InTi2N MAX phase, uniaxial [0001] strain of +1.5% by LDA => lattice constant a 3.013 Å, lattice constant c 13.94 Å, density 6.801 g/cm³, mean distance to the nearest neighbour 2.283 Å, shortest distance from N to its first shell of neighbours 2.062 Å, longest distance from N to its first shell of neighbours 2.062 Å [measured: unstrained InTi2N (hexagonal, P63/mmc): a = 3.07, c = 13.97 Å, density 6.54 g/cm³ (X-ray density)]
HfZrSr2O6 (Amm2) by PBEsol => energy of formation -3.4 eV per atom
Mo2TaNb (Fm-3m) by PBE => density of states within about 0.2 eV of the Fermi level 0.622 states/eV per atom, mean Fermi velocity 7.574 10⁵ m/s
defect chalcopyrite Ga2CdSe4, biaxial ε∥ = -2%, (001) plane by LDA => mean electron mass 0.12 electron masses [measured: unstrained Ga2CdSe4 (I-4): electron mass 0.14 m_e (single crystal, 13 K, analysis of measured exciton spectra)]
MoNb2HfSi4 (Pmmm), at 10 GPa by PW91 => density of states within about 0.2 eV of the Fermi level 0.523 states/eV per atom
Ag2Mg (Cmcm) by PBEsol => density 7.713 g/cm³, mean distance to the nearest neighbour 2.814 Å, lattice constant a 8.803 Å, lattice constant b 4.926 Å, lattice constant c 4.767 Å, shortest distance from Ag to another atom 2.814 Å
PtNi (P-6m2), uniaxial [0001] strain of +2.4% by PBEsol => density of states within about 0.2 eV of the Fermi level 1.774 states/eV per atom, mean Fermi velocity 2.501 10⁵ m/s, spin polarisation near the Fermi level -76.94 %, largest spin moment on one atom 0.852 μB, uniaxial stress, positive in tension 6.303 GPa [measured: unstrained Ni0.5Pt0.5 (alloy, Fm-3m): ordered moment 0.28 μB (for Ni, magnetic diffuse neutron scattering)]
V2Ni (Fm-3m) by PET-OMat-S (machine-learned potential) => lowest optical phonon at the zone centre (negative if imaginary) 216.6 cm⁻¹
MoSSe (P-6m2), biaxial ε∥ = -2%, (0001) plane by MACE-MPA-0+D3(BJ) (machine-learned potential) (remark: without LO-TO splitting) => top optical phonon 489 cm⁻¹ [measured: MoSSe (P3m1): highest zone-centre phonon 442 cm⁻¹ (film, 1 layer, 10 K, Raman)]
In4P2AsSb (Cm) by GFN1-xTB (tight binding) => volume 29 Å³ per atom
NbSiC2 (P3m1) by PBEsol (remark: without LO-TO splitting) => top optical phonon 776 cm⁻¹
Ga3In5Pd4 (P-43m) by MACE-MPA-0 (machine-learned potential) => longitudinal speed of sound in a polycrystal 3.426 km/s, transverse speed of sound in a polycrystal 1.447 km/s, elastic Debye temperature 176.2 K
GeSi7 (Cm), at 1.5 GPa by PBEsol => volume 20 Å³ per atom
SnZrSe4, 2D sheet, at the lattice parameters of ZrSnS4 by PBEsol => work function 5.5 eV
InAl2Sb3 (P3m1) by r2SCAN => shear modulus (Hill average) 28.65 GPa, Young's modulus (Hill average) 72.51 GPa, elastic constant C11 94.45 GPa, elastic constant C12 32.54 GPa, elastic constant C13 27.02 GPa
NiMnCoRu (Pmmm) by MACE-MPA-0 (machine-learned potential) => volume 12 Å³ per atom
NiRhCo2P2 (P-62m) by r2SCAN => largest spin moment on one atom 0.929 μB
ScInO3 (P6_3/mmc), under biaxial strain of +1.5% in the (0001) plane, other dimensions fixed by rev-vdW-DF2 => computed band gap 2.2 eV
MnCuB8 (C2/m) by PET-OMat-S (machine-learned potential) => lowest optical phonon at the zone centre (negative if imaginary) 122.5 cm⁻¹
SnCaSe2Te, 2D sheet, at the lattice parameters of PbSnSe2Te by WC (remark: doubtful) => work function 5.1 eV
Sc2Ge2Te5 (P-3m1) by rev-vdW-DF2 => volume 29 Å³ per atom
NbScO4 (P-4m2), at 8 GPa by GLLB-SC => hole mass (harmonic mean over directions) 1.550 m_e
Mg3ZnO4 (Cm) by PBEsol => computed smallest direct gap 2.349 eV
β′-AlNi2Ti by PET-OMat-S (machine-learned potential) => lowest optical phonon at the zone centre (negative if imaginary) 107.9 cm⁻¹
TaCu3Se3S (R3m) by PBEsol => computed band gap 1.6 eV
CuReS2Se2 (P3m1) by rev-vdW-DF2 => density 7.213 g/cm³, mean distance to the nearest neighbour 2.410 Å, lattice constant a 3.315 Å, lattice constant c 11.41 Å, mean distance from the Cu site to its 6 nearest neighbours 2.393 Å
NbTi3O8 (P2/m) by revPBE => density of states within about 0.4 eV of the Fermi level 0.337 states/eV per atom
Mn3O4 (Fd-3m) by LDA => net moment 1.3 μB per atom [measured: Mn3O4 (spinel): saturation moment per atom 0.264 μB (4 K)]
TaLi2AsO6 (R-3) by revTPSS => energy of formation -2.1 eV per atom
CuGaSSe (Cc), +2.4% biaxial strain in the (100) plane, other dimensions held by B3LYP => computed smallest direct gap 1.534 eV [measured: unstrained CuGaSSe (I-42d): optical gap 1.92 eV (temperature not clearly stated, probably 77 K, absorption)]
ilmenite-type MnZnO3 by PBE+U => volume 10 Å³ per atom
ScYTi2O6 (P3m1), at 4.5 GPa by SCAN => net moment 0.2 μB per atom